compound; space group; case; functional; remark; volume [Å³ per atom]; experiment
simple cubic arsenic; -; -; PET-OMat-S (machine-learned potential); -; 20.4; As (R-3m): volume = 21.30 Å³/atom (4 K, diffraction)
Al2GaAs3; P3m1, no. 156; -2.4% (0001) biaxial strain; PET-MAD-S 1.6+D3(BJ) (machine-learned potential); -; 21.7; -
ZrHf5N6; P-6m2, no. 187; -; PBEsol; -; 11.5; -
BaCaVO4; I4mm; -; CHGNet 0.3.0 (machine-learned potential); -; 14.3; -
MoZrN2; P-6m2, no. 187; +0.5% (0001) biaxial strain; PET-OMAD-S (machine-learned potential); -; 12.6; -
orthorhombic germanium(II) sulfide; Pnma, no. 62; +2% axial strain in the [001] direction; LDA; -; 19.0; unstrained GeS (Pnma): volume = 20.48 Å³/atom (diffraction)
Ga3AlB4N4As4; P-6m2, no. 187; -; PET-OMAD-S+D3(BJ) (machine-learned potential); -; 15.0; -
BiAgSr; P63/mmc, no. 194; -; PBE; -; 30.9; volume = 29.10 Å³/atom (diffraction)
In2CTe; R-3m, no. 166; 0.5 GPa; PBE; -; 20.8; -
PbNa; P4/mmm, no. 123; -; optB88-vdW; -; 28.7; PbNa (I41/acd): volume = 31.04 Å³/atom (diffraction)
Co2PCl; R3m, no. 160; 2 GPa; LDA; -; 14.5; -
PdFeMn; I4mm, no. 107; -; MACE-MPA-0 (machine-learned potential); doubtful: it relaxed to a cell whose proportions differ from the given one's by over 8%; 13.8; -
Ga3PSb2; Imm2, no. 44; -3.6% (010) biaxial strain; r2SCAN; -; 24.4; -
VWO5; I4mm; at 7.5 GPa; PBE; -; 16.0; -
RhRu; C2, no. 5; 12 GPa; PBEsol; -; 13.0; -
Na2GeO3; Cmc21; +1.5% biaxial strain in the (001) plane; PBEsol; -; 14.2; unstrained Na2GeO3 (Cmc21): volume = 13.83 Å³/atom (diffraction)
HgAg2Ni; C2/m, no. 12; +0.8% (100) biaxial strain; MACE-MPA-0 (machine-learned potential); -; 17.2; -
hexagonal close-packed lanthanum metal; -; -; PBE+SOC; -; 37.6; La (Fm-3m): volume = 37.13 Å³/atom (diffraction)
TiNbVN3; Imm2; +3% biaxial strain in the (100) plane; MACE-MPA-0 (machine-learned potential); -; 10.0; -
InGaAsSb; R3m, no. 160; -; LDA; -; 27.6; -
zinc-blende InSb; F-43m; -2% uniaxial strain along [001]; optB88-vdW; -; 36.6; unstrained InSb (F-43m): volume = 33.98 Å³/atom (diffraction)
B4PAs2Sb; Pmm2; -; PBE; -; 14.3; -
ZnK6Te4; P63mc, no. 186; -2% (0001) biaxial strain; PET-MAD-S 1.6 (machine-learned potential); -; 38.2; -
Fe5Si3; P63/mcm; -; PBE; -; 11.4; volume = 11.58 Å³/atom (diffraction)
tetragonal silicon(IV) sulfide; I-42d, no. 122; -1.5% (001) biaxial strain; PET-OMat-S (machine-learned potential); -; 22.9; unstrained SiS2 (I-42d): volume = 21.34 Å³/atom (diffraction)
MoTiGe2; P-6m2, no. 187; +1.6% (0001) biaxial strain; PBE; -; 16.4; -
simple cubic germanium; Pm-3m, no. 221; -; vdW-DF-C09; -; 19.8; Ge (Fd-3m): volume = 22.64 Å³/atom (298 K, diffraction)
Nb2KNaO6; R3, no. 146; -; SevenNet-l3i5 (machine-learned potential); -; 13.4; -
Hg2SSe; P-4m2; +0.5% biaxial strain in the (001) plane; Stillinger-Weber (force field); -; 26.7; -
NiPdGe; P4/nmm, no. 129; +3% (001) biaxial strain; PBE; -; 14.4; -
PbBaN2C2S2Cl2; Pm, no. 6; -; PBEsol; -; 21.4; -
NbGaMnO5; C2/c, no. 15; -; PBE+U; -; 12.8; -